crystal	space group	case	method	atomic volume [Å³ per atom]	experiment
MgS	#216	-	PET-OMat-S (machine-learned potential)	23.1	MgS (Fm-3m): volume = 17.61 Å³/atom (diffraction)
Ag2CuSn	#31	-1.6% (100) biaxial strain	MACE-MPA-0 (machine-learned potential)	17.6	-
C4Si3Ta	#156	uniaxial [0001] strain of +1.6%	DFT-PBE	11.6	-
α-Sn	Fd-3m	-	PBEsol+D3(BJ)	33.8	volume = 34.19 Å³/atom (diffraction)
ordered Ba3Si0.5Ge0.5O5	#121	-0.5% (110) biaxial strain	DFT-PBEsol	16.7	-
NbMoAl6	Cmmm	-	MACE-MPA-0 (machine-learned potential)	15.1	-
matlockite (ClFPb)	-	-	DFT-PBEsol	19.8	volume = 20.32 Å³/atom (diffraction)
ordered GaP0.8As0.2	#119	-	DFT-PBE	21.4	-
Al3C3Lu	#194	-	DFT-PBEsol	12.0	-
BiCrCuPb2	#136	-	DFT-PBE	25.1	-
ordered Hg0.5Zn0.5Se0.5Te0.5	#160	-1% (10-10) biaxial strain	PET-MAD-S 1.6 (machine-learned potential)	28.7	-
W	-	-2% (001) biaxial strain	PET-OMat-S (machine-learned potential)	15.8	unstrained W (Im-3m): volume = 15.85 Å³/atom (298 K, diffraction)
Ge2SbTa	#160	+1% (0001) biaxial strain	r²SCAN+rVV10	20.9	-
B2NSb	#187	-	rev-vdW-DF2	15.6	-
W3NbS7Se	P3m1	+1% biaxial strain in the (0001) plane	GFN1-xTB (tight binding)	17.4	-
GeO4Zr	#65	-	rigid-ion Morse (force field)	11.1	GeO4Zr (I41/a): volume = 10.41 Å³/atom (diffraction)